BaGd2NiO5 (space group #71) | r²SCAN+U | calculated direct band gap 2.85 eV
(100)-oriented SrNdInO4 surface (space group #107) | DFT (r2SCAN) (remark: perhaps lowered by a distortion) | surface energy per unit area 0.86 J/m^2
(211)-oriented TiMoTc2 surface (space group #225) | DFT (r2SCAN) | workfunction 3.96 eV
chromous orthosilicate (space group #70) | hybrid DFT (HSE06) | ΔE_f -2.35 eV atom⁻¹
Al2Ge2O7 (space group #15) | r²SCAN, Reuss's bound at 300 K | r2SCAN Reuss-averaged bulk modulus at 300 K 114.4 GPa
BaSr2Zn4 (space group #71) | DFT (r2SCAN) | average volume per atom 30.1 A^3/atom
trirutile-type Li2MoF6 (space group P42/mnm) | DFT (r2SCAN) (remark: the magnetic order is undecided) | maximum magnetic moment on an individual atom 1.08 μ_B | spontaneous magnetization 0.23 T | ferromagnetic stabilization energy relative to the lowest competing magnetic order 0.0 meV per magnetic atom
Ca6Zn2In (space group P-62m) | r²SCAN+rVV10, from the optical spectrum | Drude plasma frequency 2.40 eV
MnGa4O8 (space group #12) | hybrid DFT (HSE06) | calculated direct band gap 3.54 eV
Lu3CuGeSe7 (space group P63) | r²SCAN+rVV10 | bulk modulus K 62 GPa
germanium(II) fluoride (space group #19) | DFT (r2SCAN) | bulk modulus K 13 GPa
Fe4RhSn (space group P4/mmm) | DFT (r2SCAN) | magnetization M 0.00 μ_B/atom
ScWO4 (space group #13) | r²SCAN+U with the gap of HSE06, with independent particles | film extinction coefficient at 248 nm 0.80 | index of refraction of the film at 248 nm 2.92
scandium oxysulphide (space group #194) | DFT (r2SCAN) | average volume per atom 13.5 A^3/atom; vs lab value: volume = 13.43 Å³/atom (diffraction)
Ti2CuGe4 (space group Cmcm), (131) surface | DFT (r2SCAN) | surface energy per unit area 1.39 J/m^2
GdScSi (space group #139) | DFT (r2SCAN) | maximum magnetic moment on an individual atom 7.32 μ_B | spontaneous magnetization 1.35 T | abs((N_↑ − N_↓)/(N_↑ + N_↓)) at E_F 59 % | ferromagnetic stabilization energy relative to the lowest competing magnetic order 61 meV per magnetic atom